Simulation summary

Ti2Au (I4/mmm), neutral Au vacancy, 27-atom cell; rMS-RPBEl; density of states N(E) averaged over approximately E_F ± 0.4 eV 0.717 states/eV per atom
NpCuPO (P4/nmm, No. 129); PBEsol; atomic volume 13.9 A^3/atom; vs experimental value: volume 14.57 Å³/atom (100 K, diffraction)
LaAg2Si2 (I4/mmm), As substituting for Si, 1 in 10; r2SCAN; lattice parameter a 4.322 angstrom; lattice parameter c 10.68 angstrom; mean dopant–neighbour distance over the 5 closest atoms 2.708 angstrom; volume change per atom 0.839 %
TaNbSn(100) surface (I4mm, No. 107), 7.0 Å slab; LDA; theoretical VBM–CBM gap 0.00 eV
Nb2W2Mo3 (C2/m, No. 12); OFR2 (remark: doubtful: it includes the strain energy of another functional's geometry); formation energy -0.08 eV/atom
Ba4AsBr5(100) surface (Immm, No. 71), 9.7 Å slab; r²SCAN+rVV10; theoretical VBM–CBM gap 1.25 eV
FrAsSe3(100) surface (P2_1, No. 4), 19.8 Å slab; PBEsol; ionization potential 3.92 eV
GaGeO3 (P-31m); r2SCAN; lattice parameter a 4.969 angstrom; lattice parameter c 5.851 angstrom
Al6As5Sb (P3m1, No. 156), Ti atom occupying an Al lattice site (site 6 of 6), 1 out of 24; PBEsol; net spin magnetisation per cell 1 Bohr magnetons; max. atomic spin moment m_s 0.695 Bohr magnetons
MgCoNi2C (P4/mmm, No. 123), neutral Co on the Mg site, supercell of 30 atoms; r2SCAN; density of states N(E) averaged over approximately E_F ± 0.4 eV 0.567 states/eV per atom; spin polarization P close to the Fermi level -4.94 %; net spin magnetisation per cell 10.34 Bohr magnetons; max. atomic spin moment m_s 2.245 Bohr magnetons
WAl5 (P6_322, No. 182), In atom occupying a W lattice site, 1 out of 8; mBEEF; density of states N(E) averaged over approximately E_F ± 0.4 eV 0.278 states/eV per atom
PrCoGe (P4/nmm, No. 129); r2SCAN (remark: doubtful: it includes the strain energy of another functional's geometry); formation energy -0.61 eV/atom
Ta3MoZn8 (P3m1, No. 156), Ga atom occupying a Zn lattice site (site 1 of 4), 1 out of 24; BEEF-vdW; density of states N(E) averaged over approximately E_F ± 0.4 eV 0.377 states/eV per atom
ordered LaIn0.5Ga0.5(110) surface (Fm-3m, No. 225), 10.8 Å slab; HSE06; work function φ 2.85 eV
In5GaPAs5 (Cm, No. 8); SevenNet-0 (machine-learned potential); atomic volume 28.0 A^3/atom
ordered Si0.5Ge0.25Sn0.25 (Imm2, No. 44), neutral Si vacancy (next to 1 Ge, 1 Si and 2 Sn), 32-atom simulation cell, with respect to the elemental phases; HSE06 (remark: doubtful: it includes the strain energy of another functional's geometry); formation energy 1.95 eV
wurtzite-stannite Cu2CdSiS4, Zr atom occupying a Cu lattice site, x_Zr = 25%; r2SCAN; net spin magnetisation per cell 0.958 Bohr magnetons; max. atomic spin moment m_s 0.340 Bohr magnetons
Mg2FeO4 (Fddd, No. 70), neutral Mg vacancy, 28-atom simulation cell, with respect to the elemental phases; PBEsol (remark: doubtful: it relaxed to a cell whose proportions differ from the given one's by over 8%); formation energy 5.73 eV
ZrMoZn4 (F-43m, No. 216), neutral Zr on the Zn site, 24-atom simulation cell, with respect to the elemental phases; LDA (remark: doubtful: it includes the strain energy of another functional's geometry); formation energy 0.91 eV
Li2AgPSe4 (I-42m, No. 121); HSE06 (remark: doubtful: two programs disagree under PBEsol); lattice parameter c 10.73 angstrom
Sr2LuWO6 (C2/m, No. 12), neutral O interstitial, supercell of 30 atoms; PBEsol; density of states N(E) averaged over approximately E_F ± 0.4 eV 0.201 states/eV per atom
Rb2Tl3AgO2S (Pmm2); r2SCAN; theoretical VBM–CBM gap 0.28 eV
BaZrWN4 (P2_1/m, No. 11), neutral W on the Zr site, 28-atom simulation cell, with respect to the elemental phases; MS-PBEl (remark: doubtful: it includes the strain energy of another functional's geometry); formation energy 5.22 eV
CaCoNiGe2 (I-4m2), Ir substituting for Co, 1 in 5; PBEsol; lattice parameter a 3.971 angstrom; lattice parameter c 10.18 angstrom; mean dopant–neighbour distance over the 4 closest atoms 2.431 angstrom; volume change per atom 1.297 %
LaAl3Si (I4mm, No. 107), neutral La vacancy, supercell of 25 atoms; v2-sregTM; density of states N(E) averaged over approximately E_F ± 0.4 eV 0.448 states/eV per atom
Ta3Nb4N7 (Amm2, No. 38); optB86b-vdW; density of states N(E) averaged over approximately E_F ± 0.4 eV 0.121 states/eV per atom
Li2TeCl6 (P-31m); rVV10; harmonic mean of the directional hole effective masses 1.473 m0; Voigt–Reuss–Hill shear modulus 9.74 GPa; Young's modulus E in the Hill approximation 24.84 GPa; elastic stiffness c11 45.28 GPa; elastic stiffness c12 13.69 GPa
L10 AuCu, Sb atom occupying a Cu lattice site, 1 out of 16; HISS; density of states N(E) averaged over approximately E_F ± 0.4 eV 0.212 states/eV per atom
ordered BiSbS0.5Te2.5 (Cm, No. 8), neutral Sb vacancy (site 2 of 2), 30-atom simulation cell, with respect to the elemental phases; r²SCAN+D3(BJ); formation energy 2.07 eV
Pb3CdS2Se2(10-10) surface (R-3m, No. 166), 6.0 Å slab; r2SCAN; theoretical lowest direct band-gap energy E_dir 1.022 eV
ordered Zr0.8Ti0.2C (I4/mmm, No. 139); HSE06; theoretical VBM–CBM gap 0.00 eV
Sr3AlO4H (I4/mcm), neutral Sr vacancy (10-fold site), 36-atom cell, from the pure elements; rVV10 (remark: doubtful: it includes the strain energy of another functional's geometry); formation energy 8.02 eV